| Crystal | Symmetry | System | Theory | Remark | Calculated band gap [eV] | experiment |
|---|---|---|---|---|---|---|
| vacancy-ordered double perovskite Rb$_2$TeBr$_6$ | Fm-3m | - | r2SCAN+D3 | - | 2.06 | optical gap = 2.07 eV (powder, UV-visible absorption edge) |
| orthorhombic Ag$_2$VI$_3$O$_{11}$ | Pbca | - | B3LYP | - | 3.01 | - |
| B1 CaO | - | on the r2SCAN structure | HSE | - | 5.32 | band gap = 6.9 eV (direct, from optical data) |
| sulvanite Cu3NbS4 | P-43m | on the r2SCAN structure | HSE | - | 2.63 | - |
| monoclinic CuP$_2$ | P2$_1$/c | - | r²SCAN | - | 1.02 | band gap = 1.51 eV (optical absorption edge at room temperature) |
| orthorhombic CsTmCdTe$_3$ | Cmcm | on the r2SCAN+rVV10 structure | r2SCANh | 4f levels left out | 2.36 | band gap = 2.01 eV (orthorhombic) |
| ilmenite-type NaBiO$_3$ | - | on the r2SCAN structure | r2SCAN's gap plus its shift to 300 K, by r2SCAN's harmonic phonons, and in part a learned potential's expansion of a structure that it relaxed and DFT didn't | - | 1.06 | band gap = 2.6 eV |
| K2Hg3Sn2S8 | Aea2 | on the r2SCAN+rVV10 structure | G0W0 from HSE06 | - | 2.72 | band gap = 2.39 eV (α, orthorhombic) |
| rock-salt RbI | - | on the r2SCAN+rVV10 structure | r2SCANh | - | 5.09 | band gap = 6.1 eV (rocksalt) |
| orthorhombic Pb$_3$(B$_3$O$_7$)(NO$_3$) | Pnma | - | r²SCAN | - | 3.52 | - |
| La$_2$Zr$_2$O$_7$ pyrochlore | - | - | r2SCAN0 | - | 6.80 | - |
| KSi2P3 | C2/c | - | LAK | - | 1.46 | - |
| rock-salt LaSb | - | - | HSEsol | - | 0.00 | band gap = 0 eV (NaCl type, a metal, no gap) |
| cubic PrB$_6$ | Pm-3m | - | GGA-PBEsol | 4f levels left out | 0.00 | - |
| orthorhombic BiO(IO$_3$) | Pca2$_1$ | on the r2SCAN+rVV10 structure | r2SCAN0 | - | 4.53 | optical gap = 3.13 eV (orthorhombic, powder, 298 K, indirect, UV-vis diffuse reflectance) |
| monoclinic Ba$_6$BiB$_3$S$_{12}$ | P2$_1$/c | - | HSEsol | - | 3.35 | - |
| hexagonal InGaO$_3$ | - | on the r2SCAN structure | LC-ωPBE | - | 8.75 | InGaO3 (β-Ga2O3 type, C2/m): band gap = 3.3 eV (approximate) |
| pyrite-type NiS$_2$ | Pa-3 | on the r2SCAN structure | LC-ωPBE | - | 7.00 | band gap = 0.5 eV (cubic pyrite, optical spectroscopy) |
| spinel CdIn$_2$O$_4$ | Fd-3m | on the r2SCAN structure | r2SCAN with spin-orbit coupling | - | 1.56 | - |
| 1T-PtS$_2$ | - | - | revTPSS | it relaxed far from the starting structure | 1.74 | band gap = 0.95 eV (layer-type structure) |
| orthorhombic CsDyCdSe$_3$ | Cmcm | on the r2SCAN+rVV10 structure | PBEsol-1/2 | 4f levels left out | 3.48 | band gap = 2.51 eV (single crystal, (001) face) |
| chalcopyrite AgAlTe$_2$ | - | - | HSEsol | - | 2.09 | band gap = 2.35 eV (chalcopyrite) |
| monoclinic NaAsS$_2$ | P2$_1$/c | on the r2SCAN structure | HISS | - | 2.25 | band gap = 2.23 eV |
| cubic HgIn$_2$S$_4$ | Fd-3m | - | r2SCANh | - | 1.53 | band gap = 2.0 eV (spinel) |